According to DFT (LDA), CrBaS₃ [P6₃/mmc] has a density of states within about 0.4 eV of the Fermi level of 0.613 states/eV per atom, a spin polarisation near the Fermi level of 52.05 % and a largest spin moment on one atom of 1.685 μB.
According to PBEsol+SOC, tetrataenite (FeNi) has a density of states within about 0.4 eV of the Fermi level of 0.827 states/eV per atom, a largest spin moment on one atom of 2.602 μB and a largest orbital moment on one atom, in size of 0.055 μB. In the lab, FeNi (alloy, Fm-3m) shows an ordered moment of 2.6 μB (for Fe, neutron diffuse scattering).
At the r2SCAN-L level, GeS [Amm2] shows a density of states within about 0.4 eV of the Fermi level of 0.065 states/eV per atom.
According to DFT-PBEsol, a zinc dopant on a nickel site in NiPd₃Co₂ [Cm] (sublattice concentration 1/6) has a density of states within about 0.4 eV of the Fermi level of 1.160 states/eV per atom, a spin polarisation near the Fermi level of -63.82 %, a net spin moment of the cell of 30.51 μB and a largest spin moment on one atom of 1.948 μB.
At the vdW-DF-cx level, ZrTi4VN6 [P1] shows a density of states within about 0.4 eV of the Fermi level of 0.445 states/eV per atom.
At the TPSS level, GaBSb₂ [R3m] shows a density of states within about 0.4 eV of the Fermi level of 0.102 states/eV per atom.
At the DFT-PBEsol level, a neutral vacant lithium site in RuCa₂LiO₆ [P2₁/c] (periodic cell with 40 atoms) shows a density of states within about 0.4 eV of the Fermi level of 0.481 states/eV per atom, a spin polarisation near the Fermi level of 22.57 %, a net spin moment of the cell of 2.361 μB and a largest spin moment on one atom of 0.308 μB.
According to DFT-HSE06, InAuSr [Pnma] has a density of states within about 0.4 eV of the Fermi level of 0.395 states/eV per atom.
According to MS2, L12 Pt₃Mg has a density of states within about 0.4 eV of the Fermi level of 0.718 states/eV per atom.
At the DFT-PBEsol level, a lead dopant on an aluminum site in AlRu₄Nb₂Ti [R3̄m] (sublattice concentration 1/4) shows a density of states within about 0.4 eV of the Fermi level of 0.725 states/eV per atom.
According to optB88-vdW, a neutral vacant aluminum site (site 2 of 3) in Al₃CaGe [P1] (periodic cell with 25 atoms) has a density of states within about 0.4 eV of the Fermi level of 0.403 states/eV per atom.
At the DFT-r2SCAN level, K substituting for Ba (9-fold site) in Ba3MnSb2O6 [P-3] (1 in 9) shows a density of states within about 0.4 eV of the Fermi level of 0.186 states/eV per atom, a spin polarisation near the Fermi level of 16.22 %, a net spin moment of the cell of 12.64 μB and a largest spin moment on one atom of 4.260 μB.
According to DFT-PBEsol, NiVZr [Amm2] has a density of states within about 0.4 eV of the Fermi level of 1.188 states/eV per atom.
According to r2SCAN+SOC, In₂AuAgNb₂ [Amm2] has a density of states within about 0.4 eV of the Fermi level of 0.819 states/eV per atom.
According to DFT-HSE06, a ruthenium dopant on an iridium site (next to 6 Hf, 4 Ir and 2 Mg) in Ir₆Hf₅Mg [C2/m] (sublattice concentration 1/12) has a density of states within about 0.4 eV of the Fermi level of 0.317 states/eV per atom.
At the DFT-PBEsol level, an indium dopant on a tin site (site 6 of 6) in Sn₃Ge₂ [Cm] (sublattice concentration 1/18) shows a density of states within about 0.4 eV of the Fermi level of 0.448 states/eV per atom.
At the DFT-r2SCAN level, a neutral P vacancy (5-fold site) in PaP2 [P4/nmm] (24-atom cell) shows a density of states within about 0.4 eV of the Fermi level of 0.945 states/eV per atom.
According to DFT (LDA), a neutral vacant germanium site (site 1 of 2) in Ge₂Si₅C₅Sn₂ [R3m] (periodic cell with 42 atoms) has a density of states within about 0.4 eV of the Fermi level of 0.139 states/eV per atom.
According to TM, Nb₂Ta [Cmmm] has a density of states within about 0.4 eV of the Fermi level of 1.392 states/eV per atom.
According to MS-PBEl, a molybdenum dopant on a hafnium site in Nb₂HfP [Cmcm] (sublattice concentration 1/6) has a density of states within about 0.4 eV of the Fermi level of 0.472 states/eV per atom.
According to MS-B86bl, Mo₃NbSe₆Te₂ [P3m1] has a density of states within about 0.4 eV of the Fermi level of 0.263 states/eV per atom.
At the DFT-PBEsol level, NbZr₅Hf₂N₈ [P2/m] shows a density of states within about 0.4 eV of the Fermi level of 0.323 states/eV per atom.
At the DFT-r2SCAN level, InCu₂Pt₃ [Cmmm] shows a density of states within about 0.4 eV of the Fermi level of 0.378 states/eV per atom.
At the DFT-r2SCAN level, TaHf₂Ge₂ [P4/mbm] shows a density of states within about 0.4 eV of the Fermi level of 0.394 states/eV per atom.